We ran LDA+SOC on MnGe (space group P6/mmm) (no spin) and found that its theoretical energy band gap is 0.00 eV. As measured, MnGe (P213) has a band gap of 0 eV (a metal, no gap).
We ran r2SCAN on higher manganese silicide Mn₄Si₇ and found that its theoretical energy band gap is 1.00 eV. When it is measured, the band gap is 0.6 eV (from intrinsic conduction above 500 C, compositions MnSi1.73 to MnSi1.75).
When tetragonal NbCo₈ (space group I4/mmm, tetragonal) (on the lattice of NbRu8) is calculated with BEEF-vdW, the theoretical energy band gap is 0.00 eV.
When 2H-copper aluminum oxide (space group P6₃/mmc, hexagonal) (+1.5% biaxial strain in the (10-10) plane, other dimensions held) is calculated with HSEsol, the theoretical energy band gap is 3.25 eV.
When trigonal Ba₂NiPtO₆ (space group P3m1, trigonal) is calculated with HSE06, the theoretical energy band gap is 2.41 eV.
We ran evGW@r2SCAN on SiC2N4 (space group Pn-3m) (+3.6% biaxial strain in the (111) plane, other dimensions held) (remark: doubtful: the step to a band edge, which was taken from another method's bands, may not hold here) and found that its theoretical energy band gap is 7.22 eV.
When orthorhombic SnC₆Si (space group Amm2, orthorhombic) (-1% uniaxial strain along [010]) is calculated with LDA+SOC, the theoretical energy band gap is 0.00 eV.
We ran HSE12s on orthorhombic Sc₆IrCo₅ (space group Cmmm, orthorhombic) (+4.5% uniaxial strain along [001]) and found that its theoretical energy band gap is 0.00 eV.